Computed values

Zr4IrCu3 (P4/mmm, No. 123) was studied in MACE-MPA-0 (machine-learned potential), where its polycrystalline shear modulus in the Voigt-Reuss-Hill approximation equals 33.69 GPa, its E_VRH equals 92.38 GPa, its c11 equals 152.1 GPa, its c12 equals 106.9 GPa, its c13 equals 105.0 GPa and its c33 equals 137.8 GPa.
Within GLLB-SC, ordered GaP0.625As0.375 (Pm, No. 6) (+1% biaxial strain in the (100) plane) is found to have a theoretical lowest direct bandgap of 1.578 eV.
Within DFT (PBEsol), YTaO4 (P-4m2, No. 115) is found to have an average volume per atom of 11.2 Å³/atom. In the lab, YTaO4 (P2/c) shows a volume of 12.21 Å³/atom (diffraction).
perovskite KMgF3 (Pm-3m) was studied in r2SCAN meta-GGA, where its K0 equals 81 GPa. Measurements on it find a bulk modulus of 75.1 GPa (adiabatic).
InGaAs2 (R3m) (on the lattice of InGaP2) was studied in DFT (PBEsol) (remark: without LO-TO splitting), where its highest optical phonon frequency at Γ equals 285 cm-1.
AlN (P6_3/mmc, No. 194) was studied in HSE06@PBE, where its theoretical lowest direct bandgap equals 3.828 eV. In experiments on AlN (F-43m), the smallest direct gap is 5.93 eV (film, spectroscopic ellipsometry).
Within PET-OMat-S (machine-learned potential), Sc2Ni2SnSe (R3m, No. 160) is found to have a ΔHf of -0.79 eV atom⁻¹.
Within PBE+U, Be3TlNiF9 (P-6c2, No. 188) is found to have a magnetic moment per atom of 0.14 μ_B/atom.
Within DFT (PBE), Y3Ni2Si3 (Cmcm, No. 63) is found to have a ΔHf of -0.84 eV atom⁻¹.
BaCoOSe (Cmcm) (+1.2% biaxial strain in the (001) plane) was studied in DFT (PBEsol), where its average DOS within approximately ±0.2 eV of the Fermi level equals 0.582 states/eV per atom, its spin polarization P close to the Fermi level equals -62.93 %, its maximum site-projected spin moment equals 2.260 Bohr magnetons, its strain energy equals 2.438 meV atom⁻¹ and its average in-plane stress (tensile positive) equals 1.718 GPa.
SrSbP (P4/nmm) (+0.8% biaxial strain in the (001) plane) was studied in r2SCAN meta-GGA, where its lattice parameter a equals 4.481 Å, its c lattice constant equals 8.811 Å, its D_calc equals 4.511 g cm⁻³, its mean nearest-neighbour distance equals 2.653 Å, its d_min(Sr–first shell) equals 3.035 Å and its first-shell Sr bond distance (max.) equals 3.314 Å.
Within mBJ, SrAl2TiO6 (I-42m, No. 121) is found to have an electron effective mass of 1.78 m_0.
Within MACE-MPA-0 (machine-learned potential), ordered PtGe0.5Si0.5 (P2_1/c, No. 14) is found to have a lowest zone-centre optic mode frequency (negative when imaginary) of 35.29 cm-1.
Within r2SCAN meta-GGA, HfWN2 (P-6, No. 174) (+2.25% biaxial strain in the (0001) plane, other dimensions held) is found to have an average DOS within approximately ±0.4 eV of the Fermi level of 0.158 states/eV per atom, a strain energy of 24.86 meV atom⁻¹ and an average in-plane stress (tensile positive) of 15.01 GPa.
Within rev-vdW-DF2, ZrTi2S6 (P-3m1, No. 164) (on the lattice of ZrSn2S6) (remark: doubtful) is found to have an electron effective mass of 0.43 m_0.
Within DFT (PBE), TaNbC2 (Pmmn) is found to have an average volume per atom of 11.3 Å³/atom.
GeSi11 (P3m1, No. 156) was studied in GFN1-xTB (tight binding) (remark: without LO-TO splitting), where its highest optical phonon frequency at Γ equals 444 cm-1.
Se5S (P1, No. 1) (+1% uniaxial strain along [001]) was studied in GLLB-SC, where its electron effective mass equals 0.29 m_0.
Within DFT (PBE), PtCo3Si4 (Amm2, No. 38) (+0.5% biaxial strain in the (010) plane) is found to have an average DOS within approximately ±0.2 eV of the Fermi level of 0.468 states/eV per atom, a spin polarization P close to the Fermi level of -35.91 % and a maximum site-projected spin moment of 0.592 Bohr magnetons.
Tl2CdSe2O6 (R-3m, No. 166) was studied in PW91, where its hole eff. mass (directional harmonic avg.) equals 1.596 m_0.
InAuO (Cmme, No. 67) (at 6 GPa) was studied in PBE+D3(BJ), where its average DOS within approximately ±0.2 eV of the Fermi level equals 0.100 states/eV per atom.
Li2SrSnS4 (I-42m) was studied in DFT (PBE) (remark: doubtful), where its electron effective mass equals 0.49 m_0.
Within DFT-LDA, ordered HgTe0.5S0.5 (Fmmm, No. 69) is found to have an average DOS within approximately ±0.2 eV of the Fermi level of 0.495 states/eV per atom.
Within HSE06 hybrid DFT, Rb2Pt3S4 (Fmmm) (on the lattice of Rb2Ni3S4) is found to have a theoretical electronic band gap of 1.63 eV.
RuTi2 (Fm-3m, No. 225) was studied in DFT (PBE), where its average DOS within approximately ±0.2 eV of the Fermi level equals 1.524 states/eV per atom.
SnHf3Se8 (P-4, No. 81) was studied in DFT-LDA (remark: doubtful: it relaxed to a cell whose proportions differ from the given one's by over 8%), where its electron effective mass equals 0.35 m_0.
InB3N4 (Amm2, No. 38) was studied in HSE06 hybrid DFT, where its theoretical electronic band gap equals 0.86 eV.
Within PBE+D3, LuInO3 (C2/m, No. 12) is found to have an average volume per atom of 14.0 Å³/atom.
Cu3Al5 (Pm, No. 6) (-3.6% biaxial strain in the (001) plane) was studied in DFT (PBE), where its average volume per atom equals 14.1 Å³/atom.
D03 Mn3Si was studied in revPBE (remark: doubtful), where its average DOS within approximately ±0.2 eV of the Fermi level equals 0.830 states/eV per atom, its mean Fermi speed equals 1.906 10⁵ m/s, its spin polarization P close to the Fermi level equals 80.38 % and its maximum site-projected spin moment equals 2.276 Bohr magnetons. When it is measured, the ordered moment is 0.19 μB (DO3, for Mn, A,C site).
Within DFT (PBEsol), Ba2HfZrO6 (P4/mmm, No. 123) is found to have a theoretical electronic band gap of 3.23 eV.
eta-AuSn4 (Ccce, No. 68) was studied in SevenNet-0 (machine-learned potential), where its average volume per atom equals 26.5 Å³/atom. Measurements on AuSn4 (Aea2) find a volume of 24.84 Å³/atom (diffraction).